Ba2Zr7O16 (R-3) by Boltzmann equation in r²SCAN → share of the lattice thermal conductivity that is tunnelling between modes at 300 K by the Boltzmann equation in r2SCAN 13.84 %, ratio of the best direction's lattice thermal conductivity to the worst's at 300 K by the Boltzmann equation in r2SCAN 1.33, lattice thermal conductivity in its worst direction at 300 K by the Boltzmann equation in r2SCAN 4.46 W/(m K), mean width of the phonons, as a share of their frequency, at 300 K by the Boltzmann equation in r2SCAN 2.55 %, mean lattice thermal conductivity at 300 K by the Boltzmann equation in r2SCAN 4.95 W/(m K), mean lattice thermal conductivity in r2SCAN at 300 K in grains of 20 nm 2.28 W/(m K)
AgGaTe2 (I-42d, #122) by Boltzmann equation in r²SCAN+rVV10 → share of the lattice thermal conductivity that is tunnelling between modes at 300 K by the Boltzmann equation in r2SCAN 5.92 %, ratio of the lattice thermal conductivity in r2SCAN with dispersion forces at 300 K in the best direction to that in the worst 1.02, lattice thermal conductivity in r2SCAN with dispersion forces at 300 K in the worst direction 1.50 W/(m K), mean width of the phonons, as a share of their frequency, in r2SCAN with dispersion forces at 300 K 3.3 %, mean lattice thermal conductivity at 300 K by the Boltzmann equation in r2SCAN 1.53 W/(m K) [expt.: thermal conductivity = 1 W/(m K) (chalcopyrite, 300 K)]
Sc2Si2O7 (P21/m, #11) by Boltzmann equation in r²SCAN → share of the lattice thermal conductivity that is tunnelling between modes at 300 K by the Boltzmann equation in r2SCAN 15.03 %, ratio of the best direction's lattice thermal conductivity to the worst's at 300 K by the Boltzmann equation in r2SCAN 1.20, lattice thermal conductivity in its worst direction at 300 K by the Boltzmann equation in r2SCAN 4.23 W/(m K), mean width of the phonons, as a share of their frequency, at 300 K by the Boltzmann equation in r2SCAN 3.19 %, mean lattice thermal conductivity at 300 K by the Boltzmann equation in r2SCAN 4.68 W/(m K), mean lattice thermal conductivity in r2SCAN at 300 K in grains of 20 nm 2.56 W/(m K) [expt.: Sc2Si2O7 (C2/m): thermal conductivity = 9.3 W/(m K) (polycrystal, 295 K, steady-state thermoreflectance)]
Gd3SbO3 (C2/m, #12) by Boltzmann equation in r²SCAN → share of the lattice thermal conductivity that is tunnelling between modes at 300 K by the Boltzmann equation in r2SCAN 8.71 %, mean width of the phonons, as a share of their frequency, in r2SCAN at 300 K 3.1 %
Nd2Ga2Se (R-3m) by Boltzmann equation in r²SCAN → share of the lattice thermal conductivity that is tunnelling between modes at 300 K by the Boltzmann equation in r2SCAN 0.98 %, mean width of the phonons, as a share of their frequency, in r2SCAN at 300 K 0.7 %
2H-SnS2 by Boltzmann equation in r²SCAN+rVV10 → share of the lattice thermal conductivity that is tunnelling between modes at 300 K by the Boltzmann equation in r2SCAN 0.75 %, ratio of the best direction's lattice thermal conductivity to the worst's at 300 K by the Boltzmann equation in r2SCAN 6.95, lattice thermal conductivity in r2SCAN with dispersion forces at 300 K in the worst direction 2.324 W/(m K), mean width of the phonons, as a share of their frequency, in r2SCAN with dispersion forces at 300 K 1.9 %, mean lattice thermal conductivity at 300 K by the Boltzmann equation in r2SCAN 11.54 W/(m K) [expt.: SnS2 (P-3m1): thermal conductivity = 3.45 W/(m K) (nanostructure, 16 nm, in the basal plane, 295 K, microfabricated thermoelectric measurement platform)]
In2GeS (I-42d) by Boltzmann equation in r²SCAN → share of the lattice thermal conductivity that is tunnelling between modes at 300 K by the Boltzmann equation in r2SCAN 1.53 %, ratio of the best direction's lattice thermal conductivity to the worst's at 300 K by the Boltzmann equation in r2SCAN 1.04, lattice thermal conductivity in its worst direction at 300 K by the Boltzmann equation in r2SCAN 7.86 W/(m K), mean width of the phonons, as a share of their frequency, at 300 K by the Boltzmann equation in r2SCAN 1.02 %, mean lattice thermal conductivity in r2SCAN at 300 K 8.06 W/(m K)
ZnAs (Pbca) by Boltzmann equation in r²SCAN → share of the lattice thermal conductivity that is tunnelling between modes at 300 K by the Boltzmann equation in r2SCAN 6.18 %, ratio of the best direction's lattice thermal conductivity to the worst's at 300 K by the Boltzmann equation in r2SCAN 1.24, lattice thermal conductivity in its worst direction at 300 K by the Boltzmann equation in r2SCAN 2.88 W/(m K), mean width of the phonons, as a share of their frequency, at 300 K by the Boltzmann equation in r2SCAN 3.95 %, mean lattice thermal conductivity in r2SCAN at 300 K 3.3 W/(m K) [expt.: thermal conductivity = 2 W/(m K) (295 K, total conductivity measured at 2-400 K)]
MgIn10O16 (R3m, #160) by Boltzmann equation in r²SCAN → share of the lattice thermal conductivity that is tunnelling between modes at 300 K by the Boltzmann equation in r2SCAN 6.61 %, ratio of the best direction's lattice thermal conductivity to the worst's at 300 K by the Boltzmann equation in r2SCAN 1.37, lattice thermal conductivity in its worst direction at 300 K by the Boltzmann equation in r2SCAN 5.78 W/(m K), mean width of the phonons, as a share of their frequency, at 300 K by the Boltzmann equation in r2SCAN 1.56 %, mean lattice thermal conductivity at 300 K by the Boltzmann equation in r2SCAN 7.21 W/(m K), mean lattice thermal conductivity in r2SCAN at 300 K in grains of 20 nm 2.22 W/(m K)
SbS2 (C2/m, #12) by Boltzmann equation in r²SCAN+rVV10 → share of the lattice thermal conductivity that is tunnelling between modes at 300 K by the Boltzmann equation in r2SCAN 16.26 %, mean width of the phonons, as a share of their frequency, at 300 K by the Boltzmann equation in r2SCAN 6.67 %, mean lattice thermal conductivity at 300 K by the Boltzmann equation in r2SCAN 1.78 W/(m K)
Ga4GeSb2Se (I-42m, #121) by Boltzmann equation in r²SCAN+rVV10 → share of the lattice thermal conductivity that is tunnelling between modes at 300 K by the Boltzmann equation in r2SCAN 1.15 %, ratio of the best direction's lattice thermal conductivity to the worst's at 300 K by the Boltzmann equation in r2SCAN 1.09, lattice thermal conductivity in its worst direction at 300 K by the Boltzmann equation in r2SCAN 9.35 W/(m K), mean width of the phonons, as a share of their frequency, at 300 K by the Boltzmann equation in r2SCAN 0.86 %, mean lattice thermal conductivity at 300 K by the Boltzmann equation in r2SCAN 9.93 W/(m K)
CdBe4Te5 (I-4m2, #119) by Boltzmann equation in r²SCAN+rVV10 → share of the lattice thermal conductivity that is tunnelling between modes at 300 K by the Boltzmann equation in r2SCAN 0.76 %, ratio of the best direction's lattice thermal conductivity to the worst's at 300 K by the Boltzmann equation in r2SCAN 2.66, lattice thermal conductivity in its worst direction at 300 K by the Boltzmann equation in r2SCAN 5.11 W/(m K), mean width of the phonons, as a share of their frequency, at 300 K by the Boltzmann equation in r2SCAN 0.65 %, mean lattice thermal conductivity in r2SCAN with dispersion forces at 300 K 10.8 W/(m K)
Li2Cd2O3 (C2/m) by Boltzmann equation in r²SCAN → share of the lattice thermal conductivity that is tunnelling between modes at 300 K by the Boltzmann equation in r2SCAN 7.15 %, ratio of the best direction's lattice thermal conductivity to the worst's at 300 K by the Boltzmann equation in r2SCAN 1.93, lattice thermal conductivity in its worst direction at 300 K by the Boltzmann equation in r2SCAN 3.46 W/(m K), mean width of the phonons, as a share of their frequency, in r2SCAN at 300 K 4.3 %, mean lattice thermal conductivity in r2SCAN at 300 K 5.58 W/(m K)
Dy2ZrS5 (Pnma, #62) by Boltzmann equation in r²SCAN → share of the lattice thermal conductivity that is tunnelling between modes at 300 K by the Boltzmann equation in r2SCAN 9.18 %, ratio of the best direction's lattice thermal conductivity to the worst's at 300 K by the Boltzmann equation in r2SCAN 1.42, lattice thermal conductivity in its worst direction at 300 K by the Boltzmann equation in r2SCAN 2.26 W/(m K), mean width of the phonons, as a share of their frequency, at 300 K by the Boltzmann equation in r2SCAN 1.94 %, mean lattice thermal conductivity in r2SCAN at 300 K 2.79 W/(m K)
CdBiP (C2, #5) by Boltzmann equation in r²SCAN+rVV10 → share of the lattice thermal conductivity that is tunnelling between modes at 300 K by the Boltzmann equation in r2SCAN 4.00 %, mean width of the phonons, as a share of their frequency, at 300 K by the Boltzmann equation in r2SCAN 2.50 %
KGaSb4 (Pnma, #62) by Boltzmann equation in r²SCAN+rVV10 → share of the lattice thermal conductivity that is tunnelling between modes at 300 K by the Boltzmann equation in r2SCAN 4.58 %, ratio of the best direction's lattice thermal conductivity to the worst's at 300 K by the Boltzmann equation in r2SCAN 4.58, lattice thermal conductivity in its worst direction at 300 K by the Boltzmann equation in r2SCAN 0.73 W/(m K), mean width of the phonons, as a share of their frequency, at 300 K by the Boltzmann equation in r2SCAN 1.47 %, mean lattice thermal conductivity in r2SCAN with dispersion forces at 300 K 1.63 W/(m K)